First-principles data

Within revPBE, Ag3Ni2 (100) (C2/m) (7.6 Å thick layer) is found to have a largest local spin magnetic moment μ_spin of 0.316 Bohr magnetons.
A nanosheet of chromium(II) iodide (CrI2) (Cmc2_1) (2 ML) was studied in LDA (remark: doubtful), where its largest local spin magnetic moment μ_spin equals 3.920 Bohr magnetons.
A nanosheet of rhombohedral chromium(III) chloride (2 ML) was studied in PBE+D2, where its largest local spin magnetic moment μ_spin equals 2.660 Bohr magnetons.
Within rev-vdW-DF2, a nanosheet of Cl6FeRu (R3) (1-layer) is found to have a largest local spin magnetic moment μ_spin of 3.677 Bohr magnetons.
A nanosheet of Bi2MnTe4 (R-3m) (2 ML) was studied in optB88-vdW, where its largest local spin magnetic moment μ_spin equals 4.425 Bohr magnetons.
The (010) surface of CoNiF4 (Cmmm) (10.0 Å film) was studied in PBE, where its largest local spin magnetic moment μ_spin equals 2.723 Bohr magnetons, its average DOS within approximately ±0.2 eV of the Fermi level equals 0.482 states/eV per atom and its spin polarization near the Fermi level equals -100 %.
Co2FeSi (Fm-3m) was studied in LAK, where its largest local spin magnetic moment μ_spin equals 3.134 Bohr magnetons. In experiments on Co2FeSi (Fm-3m), the ordered moment is 2.6 μB (L2_1 full Heusler, for Fe, 300 K, XMCD at L2).
CoCuIn2Li4 (R3m) was studied in PBEsol (remark: doubtful), where its largest local spin magnetic moment μ_spin equals 0.262 Bohr magnetons.